First-principles data

Sr2FeNbO6 (C2/m), +1.2% uniaxial strain along [010]
functional: SevenNet-0 (machine-learned potential)
remark: not the ground state
elastic strain energy: 1.063 meV/atom
uniaxial stress (tension positive): 2.195 GPa

Ni3Pd2CoGeSi5 (Pmm2)
functional: MACE-MPA-0 (machine-learned potential)
Hill shear modulus: 49.06 GPa
VRH Young's modulus: 132.9 GPa
Poisson's ratio ν_H in the Hill approximation: 0.354

AlCsS2 (R-3m)
functional: r2SCAN meta-GGA
hole effective mass (harmonic mean over directions): 0.725 m_0

Co4Fe3Ni (P-4m2), at 12 GPa
functional: r2SCAN meta-GGA
net magnetization: 1.98 Bohr magnetons per atom

Al2ZrO5 (Cmcm)
functional: DFT-LDA
mean atomic volume: 10.9 Å³ per atom

Mn2B (I4/mcm), +1.5% biaxial strain in the (001) plane
functional: MACE-MPA-0 (machine-learned potential)
elastic strain energy: 5.026 meV/atom
average in-plane stress (tensile positive): 5.903 GPa

Mg2CaCs2Te4 (C2/m)
functional: PET-OMat-S (machine-learned potential)
Hill shear modulus: 10.13 GPa
VRH Young's modulus: 25.43 GPa
Poisson's ratio ν_H in the Hill approximation: 0.255
longitudinal wave speed c_L in a polycrystal: 2.750 km/s
polycrystalline shear wave velocity: 1.578 km/s
Debye temperature Θ_D from the average sound velocity: 153.6 K

Zn2AuYGe (I4mm)
functional: r2SCAN meta-GGA
mean atomic volume: 18.7 Å³ per atom

C16H12N2O8PtS4 (P-1), at 4 GPa
functional: r²SCAN+rVV10
mean atomic volume: 9.6 Å³ per atom
expt.: C16H12N2O8PtS4 (P-1) at ambient pressure: volume 11.49 Å³/atom (173 K, diffraction)

W2ZrO8 (P-3m1)
functional: rev-vdW-DF2
mean atomic volume: 16.3 Å³ per atom
expt.: W2ZrO8 (P213): volume 17.44 Å³/atom (diffraction)

ZnRu2CrN (P4/mmm)
functional: GAM
polycrystalline shear wave velocity: 3.663 km/s
Debye temperature Θ_D from the average sound velocity: 516.5 K

Ir2Al3 (I4/mmm)
functional: r2SCAN meta-GGA
mean atomic volume: 13.9 Å³ per atom

Ga4AgNi (P4/mmm)
functional: r2SCAN meta-GGA
mass density: 7.342 g/cm3
average nearest-neighbor distance: 2.466 angstrom
a: 4.011 angstrom
c-axis lattice parameter: 6.263 angstrom
average Ga-site bond length (9 nearest neighbors): 2.696 angstrom

RhZrHf4 (P4/mmm)
functional: PET-OMAD-S (machine-learned potential)
remark: without LO-TO splitting
highest optical phonon frequency at Γ: 147 cm^-1

SnH3Cl (Cmc21)
functional: rVV10
formation enthalpy: -0.13 eV per atom

MgPd3Cu2 (P-3m1), +4.5% biaxial strain in the (10-10) plane
functional: r2SCAN meta-GGA
mean atomic volume: 14.6 Å³ per atom

Cu3Ti2 (P4/nmm), (001) in-plane biaxial strain of +1.2%
functional: HLE17
net magnetization: 0.17 Bohr magnetons per atom

YHfNi2 (P4/mmm)
functional: PBEsol+DMFT
highest long-lived on-site d-electron moment in the paramagnetic (PM) phase: 0.060 μ_B
highest instantaneous on-site magnetic moment of the d electrons: 1.033 μ_B
effective mass enhancement: 1.143

Mo2NbTa3 (I4/mmm), I4/mmm-ordered, unlike-pair fraction 56%
functional: optB88-vdW
remark: doubtful: it includes the strain energy of another functional's geometry
energy per atom referenced to the P4/mmm atomic arrangement: 10.06 meV/atom

C6H6Se4 (P21), at a pressure of 0.5 GPa
functional: HSE06+D3
a: 6.439 angstrom
lattice constant b: 9.458 angstrom
c-axis lattice parameter: 7.494 angstrom
mass density: 2.922 g/cm3
average nearest-neighbor distance: 1.335 angstrom
shortest H–X distance (X in the first shell): 1.084 angstrom

CoMn5 (Pmmm)
functional: GGA-PBEsol
mass density: 8.967 g/cm3
average nearest-neighbor distance: 2.282 angstrom
a: 2.415 angstrom
lattice constant b: 3.839 angstrom
c-axis lattice parameter: 6.664 angstrom
average Mn-site bond length (8 nearest neighbors): 2.406 angstrom

L10 FeNi, under +1.12% shear between [100] and [001]
functional: r2SCAN meta-GGA
DOS within ~0.2 eV of E_F: 0.609 states/eV per atom
avg. Fermi velocity v_F: 5.270 10⁵ m/s
spin polarization around the Fermi energy: -56.08 %
maximum atom-resolved spin moment: 2.930 μ_B
elastic strain energy: 0.475 meV/atom
shearing stress (τ): 1.278 GPa
expt.: unstrained FeNi (alloy, Fm-3m): ordered moment 2.6 μB (for Fe, neutron diffuse scattering)

B2 MgLa (Pm-3m)
functional: MACE-MPA-0 (machine-learned potential)
formation enthalpy: -0.12 eV per atom
expt.: formation enthalpy -17.991 kJ/mol (298 K)

BaMn2NP (Cmcm)
functional: r2SCAN meta-GGA
remark: not the ground state; doubtful: it relaxed to a cell whose proportions differ from the given one's by over 8%
net magnetization: 1.93 Bohr magnetons per atom

Al2Au2Y (I4/mmm)
functional: HSE06 hybrid DFT
formation enthalpy: -0.76 eV per atom

CrB3 (R-3m)
functional: RPA@r²SCAN
formation enthalpy: -0.25 eV per atom

C12F8N4S2 (C2/m), at a pressure of 4.5 GPa
functional: r²SCAN+D3(BJ)
remark: doubtful: the cell may not be fully relaxed
distance from F to its farthest first-shell neighbor: 1.318 angstrom
volume change: -17.09 %

Ga2Te3 (Imm2)
functional: GGA-PBEsol
Hill shear modulus: 17.66 GPa
VRH Young's modulus: 43.72 GPa
Poisson's ratio ν_H in the Hill approximation: 0.238
longitudinal wave speed c_L in a polycrystal: 3.010 km/s
polycrystalline shear wave velocity: 1.766 km/s
Debye temperature Θ_D from the average sound velocity: 186.3 K
expt.: Ga2Te3 (zinc-blende, F-43m): Debye temperature 245 K (polycrystal, from elastic constants, sound velocities)

Ag2Pd3 (P4/mmm), (001) in-plane biaxial strain of +1%
functional: r2SCAN meta-GGA
mean atomic volume: 15.9 Å³ per atom

B5PAs2Sb2 (Imm2)
functional: PET-OMAD-S (machine-learned potential)
formation enthalpy: 0.12 eV per atom

wurtzite MgTe, under +1.8% shear between [1-100] and [11-20]
functional: HSE03
calculated E_g^dir: 3.085 eV
hole effective mass (harmonic mean over directions): 0.470 m_0
expt.: unstrained MgTe (β, wurtzite, P63mc): band gap 3.49 eV (direct)

C10H8Br2Cl2N2Pd (P-1)
functional: HSE06+D3(BJ)
remark: doubtful
hole effective mass (harmonic mean over directions): 5.204 m_0